Simulation summary

In the lab, CuGaS2 (I-42d) shows a bulk modulus of 96 GPa (gallite, isothermal, static compression). We ran PBEsol on chalcopyrite CuGaS2 in I-42d and found that its K0 is 88 GPa.
Measurements on unstrained ZnTe (F-43m) find a volume of 28.22 Å³/atom (diffraction). When sphalerite zinc telluride (-1.5% biaxial strain in the (001) plane) is calculated with r2SCAN, the atomic volume is 27.9 Å³ per atom.
When LiZnP in F-43m (at 4 GPa) is calculated with GW (G0W0 from PBE), the calculated smallest direct gap is 2.682 eV.
We ran PBEsol+D3(BJ) on rock-salt sodium bromide (+3% biaxial strain in the (111) plane, other dimensions held) and found that its energy difference ΔE with respect to the unstrained lattice is 6.690 meV/atom and its average in-plane stress (σxx + σyy)/2 (tensile > 0) is 1.493 GPa.
Experimentally, unstrained BAs (zincblende, F-43m) has a band gap of 1.82 eV. When c-boron monoarsenide (+2.4% uniaxial strain along [001], other dimensions held) is calculated with HSE06@PBE, the calculated bandgap is 1.66 eV.
Measurements on unstrained Li2O (Fm-3m) find a band gap of 8.0 eV (single crystal). When cubic dilithium oxide (Li2O) in Fm-3m (-2% biaxial strain in the (001) plane) is calculated with HSE06@PBE, the calculated bandgap is 6.70 eV.
We ran PET-OMAD-S (machine-learned potential) on cubic Cs3KI4 in Pm-3m and found that its atomic volume is 53.1 Å³ per atom.
We ran PET-OMAD-S (machine-learned potential) on trigonal CaMg2As2 in P-3m1 and found that its E_form is -0.95 eV atom⁻¹.